* CaZn2As2 [P-3m1], biaxial ε_∥ = -1%, (0001) plane: PET-OMAD-S (machine-learned potential) average κ_L at room temperature 4.220 W/mK, κ_lat ⊥ c at room temperature 4.712 W/mK, c-axis lattice thermal conductivity at room temperature 3.234 W/mK, average κ_L at room temperature (isotopically pure) 4.258 W/mK
* Li3SbSe4 [P-43m]: PET-OMat-S (machine-learned potential) average κ_L at room temperature 2.229 W/mK, average κ_L at room temperature (isotopically pure) 2.260 W/mK
* ordered Mg0.2Hg0.8Se [I-4m2]: PBEsol (remark: doubtful) average κ_L at room temperature 0.944 W/mK, κ_lat ⊥ c at room temperature 1.064 W/mK, average κ_L at room temperature (isotopically pure) 0.949 W/mK
* chalcopyrite silver gallium sulfide [I-42d]: PET-OMAD-S (machine-learned potential) average κ_L at room temperature 1.741 W/mK, κ_lat ⊥ c at room temperature 1.740 W/mK, c-axis lattice thermal conductivity at room temperature 1.741 W/mK, average κ_L at room temperature (isotopically pure) 1.748 W/mK [expt.: thermal conductivity 1.4 W/(m K) (chalcopyrite), thermal conductivity 1.5 W/(m K) (in the basal plane, 293 K), thermal conductivity 1.4 W/(m K) (along c, 300 K)]
* w-boron arsenide: PET-MAD-S 1.6 (machine-learned potential) average κ_L at room temperature 961.3 W/mK, κ_lat ⊥ c at room temperature 1014 W/mK, c-axis lattice thermal conductivity at room temperature 855.3 W/mK, average κ_L at room temperature (isotopically pure) 1087 W/mK [expt.: BAs (F-43m): thermal conductivity 1500 W/(m K) (295 K, nanosecond TDTR), thermal conductivity 1000 W/(m K); BAs (cubic, F-43m): thermal conductivity 1300 W/(m K)]
* NaSbS2 (sodium antimony disulfide) [C2/c]: PET-MAD-S 1.6 (machine-learned potential) average κ_L at room temperature 1.431 W/mK, average κ_L at room temperature (isotopically pure) 1.436 W/mK
* ordered Mg0.25Cd0.75Se [P-43m]: r2SCAN average κ_L at room temperature 5.921 W/mK, average κ_L at room temperature (isotopically pure) 6.037 W/mK
* Al4PAs2Sb [R3m], 3 GPa: PET-OMAD-S (machine-learned potential) average κ_L at room temperature 18.35 W/mK, κ_lat ⊥ c at room temperature 22.36 W/mK, average κ_L at room temperature (isotopically pure) 18.45 W/mK
* zinc-blende cadmium selenide [F-43m], -0.8% strain applied along the [111] axis: PET-OMat-S (machine-learned potential) average κ_L at room temperature 9.872 W/mK, κ_lat ⊥ c at room temperature 9.859 W/mK, c-axis lattice thermal conductivity at room temperature 9.899 W/mK, average κ_L at room temperature (isotopically pure) 10.16 W/mK [expt.: unstrained CdSe (P63mc): thermal conductivity 0.063 W/(cm K), or 6.3 W/(m K) (300 K); unstrained CdSe (hexagonal, P63mc): thermal conductivity 6.9 W/(m K) (single crystal, along c); unstrained CdSe (hexagonal, point group 6mm, P63mc): thermal conductivity 6.2 W/(m K) (single crystal, in the basal plane, 293 K)]
* delafossite YCuO2 [R-3m], biaxial ε_∥ = +2.4%, (0001) plane: PBEsol (remark: doubtful) average κ_L at room temperature 15.65 W/mK, c-axis lattice thermal conductivity at room temperature 18.98 W/mK, average κ_L at room temperature (isotopically pure) 15.85 W/mK
* GaAl2BN4 [I-42m], biaxial ε_∥ = -1%, (001) plane: PET-OMAD-S (machine-learned potential) average κ_L at room temperature 72.76 W/mK, κ_lat ⊥ c at room temperature 77.60 W/mK, c-axis lattice thermal conductivity at room temperature 63.09 W/mK, average κ_L at room temperature (isotopically pure) 76.13 W/mK
* CsKZn2P2 [P-3m1]: r2SCAN average κ_L at room temperature 3.600 W/mK, κ_lat ⊥ c at room temperature 4.861 W/mK, c-axis lattice thermal conductivity at room temperature 1.079 W/mK, average κ_L at room temperature (isotopically pure) 3.720 W/mK
* Mg2SeS [P4/mmm], 3 + 3 superlattice: PBEsol average κ_L at room temperature 6.673 W/mK, κ_lat ⊥ c at room temperature 7.575 W/mK, c-axis lattice thermal conductivity at room temperature 4.870 W/mK, average κ_L at room temperature (isotopically pure) 6.825 W/mK
* ordered Ga0.4Al0.6N [Imm2], 10 GPa: PET-OMat-S (machine-learned potential) average κ_L at room temperature 114.7 W/mK, average κ_L at room temperature (isotopically pure) 122.2 W/mK
* RbLiCdS2 [I-4m2]: r2SCAN average κ_L at room temperature 1.282 W/mK, κ_lat ⊥ c at room temperature 1.563 W/mK, c-axis lattice thermal conductivity at room temperature 0.722 W/mK, average κ_L at room temperature (isotopically pure) 1.294 W/mK
* LaSF (lanthanum fluorosulfide) [P4/nmm]: PET-MAD-S 1.6 (machine-learned potential) average κ_L at room temperature 5.012 W/mK, κ_lat ⊥ c at room temperature 5.318 W/mK, c-axis lattice thermal conductivity at room temperature 4.400 W/mK, average κ_L at room temperature (isotopically pure) 5.019 W/mK
* Zr2Co2BiSb [P-4m2], 2 + 2 superlattice: PBEsol average κ_L at room temperature 13.93 W/mK, κ_lat ⊥ c at room temperature 15.67 W/mK, c-axis lattice thermal conductivity at room temperature 10.45 W/mK, average κ_L at room temperature (isotopically pure) 14.23 W/mK
* ZrS2 (zirconium disulfide) [P63mc]: rVV10 (remark: doubtful) average κ_L at room temperature 8.286 W/mK, c-axis lattice thermal conductivity at room temperature 2.463 W/mK, average κ_L at room temperature (isotopically pure) 8.406 W/mK [expt.: ZrS2 (P-3m1): thermal conductivity 2.22 W/(m K)]
* hexagonal diamond Si [P63/mmc], -3% biaxial strain in the (10-10) plane: PET-OMAD-S (machine-learned potential) average κ_L at room temperature 89.83 W/mK, κ_lat ⊥ c at room temperature 91.40 W/mK, c-axis lattice thermal conductivity at room temperature 86.68 W/mK, average κ_L at room temperature (isotopically pure) 94.82 W/mK [expt.: unstrained Si (Fd-3m): thermal conductivity 150 W/(m K) (bulk); unstrained Si (diamond, Fd-3m): thermal conductivity 1.57 W/(cm K); unstrained Si (fcc, Fd-3m): thermal conductivity 148 W/(m K) (298 K)]
* In3Ga2As2Bi3 [R3m]: PBEsol (remark: doubtful: the k-mesh, or the interpolation on it, may be too coarse; metallic, and in good metals electrons carry most of the heat; the lattice part leaves out scattering by electrons, so may be too high) average κ_L at room temperature 2.281 W/mK, κ_lat ⊥ c at room temperature 2.801 W/mK, c-axis lattice thermal conductivity at room temperature 1.241 W/mK, average κ_L at room temperature (isotopically pure) 2.285 W/mK
* MgHg4Se3Te2 [R3m]: r2SCAN (remark: doubtful: two programs disagree under PBEsol; metallic, and in good metals electrons carry most of the heat; the lattice part leaves out scattering by electrons, so may be too high) average κ_L at room temperature 0.710 W/mK, κ_lat ⊥ c at room temperature 0.854 W/mK, average κ_L at room temperature (isotopically pure) 0.714 W/mK
* CaMgC2N4 [P2/m]: PET-OMAD-S (machine-learned potential) average κ_L at room temperature 10.21 W/mK, average κ_L at room temperature (isotopically pure) 10.32 W/mK
* Ca3MgC4N8 [R-3m]: PET-OMAD-S (machine-learned potential) average κ_L at room temperature 7.533 W/mK, κ_lat ⊥ c at room temperature 7.207 W/mK, c-axis lattice thermal conductivity at room temperature 8.185 W/mK, average κ_L at room temperature (isotopically pure) 7.591 W/mK
* TeO3 [R-3c], +3% uniaxial strain along [0001]: PET-OMAD-S (machine-learned potential) average κ_L at room temperature 40.54 W/mK, κ_lat ⊥ c at room temperature 34.87 W/mK, c-axis lattice thermal conductivity at room temperature 51.89 W/mK, average κ_L at room temperature (isotopically pure) 42.16 W/mK
* K2NaBi [F-43m]: r2SCAN average κ_L at room temperature 0.534 W/mK, average κ_L at room temperature (isotopically pure) 0.535 W/mK
* 3R-molybdenum diselenide: PET-MAD-S 1.6+D3(BJ) (machine-learned potential) average κ_L at room temperature 41.26 W/mK, κ_lat ⊥ c at room temperature 60.73 W/mK, c-axis lattice thermal conductivity at room temperature 2.320 W/mK, average κ_L at room temperature (isotopically pure) 45.74 W/mK [expt.: MoSe2 (P63/mmc): thermal conductivity 2.5 W/(m K) (along c, 295 K, time-domain thermoreflectance), thermal conductivity 35 W/(m K) (in the basal plane, 295 K, time-domain thermoreflectance)]
* ordered CdSe0.5S0.5 [P3m1], superlattice period 3 + 3: PET-MAD-S 1.6+D3(BJ) (machine-learned potential) (remark: doubtful: the k-mesh, or the interpolation on it, may be too coarse) average κ_L at room temperature 4.479 W/mK, c-axis lattice thermal conductivity at room temperature 4.072 W/mK, average κ_L at room temperature (isotopically pure) 4.595 W/mK
* ordered GaAs0.75P0.25 [P-43m]: r2SCAN average κ_L at room temperature 37.21 W/mK, average κ_L at room temperature (isotopically pure) 37.96 W/mK
* post-perovskite magnesium metasilicate: r2SCAN average κ_L at room temperature 16.36 W/mK, average κ_L at room temperature (isotopically pure) 16.64 W/mK [expt.: MgSiO3 (enstatite, Pbca): thermal conductivity 4.47 W/(m K) (293 K)]
* Mg2ZnO3 [P-6m2], biaxial ε_∥ = -1%, (0001) plane: PET-OMAD-S (machine-learned potential) average κ_L at room temperature 21.60 W/mK, κ_lat ⊥ c at room temperature 18.25 W/mK, c-axis lattice thermal conductivity at room temperature 28.29 W/mK, average κ_L at room temperature (isotopically pure) 22.41 W/mK
* ZrSn3S8 [R-3m]: r2SCAN (remark: doubtful) average κ_L at room temperature 1.978 W/mK, κ_lat ⊥ c at room temperature 1.869 W/mK, c-axis lattice thermal conductivity at room temperature 2.196 W/mK, average κ_L at room temperature (isotopically pure) 1.994 W/mK
* wurtzite magnesium telluride, 4 GPa: PET-MAD-S 1.6+D3(BJ) (machine-learned potential) average κ_L at room temperature 5.793 W/mK, κ_lat ⊥ c at room temperature 5.436 W/mK, c-axis lattice thermal conductivity at room temperature 6.508 W/mK, average κ_L at room temperature (isotopically pure) 5.972 W/mK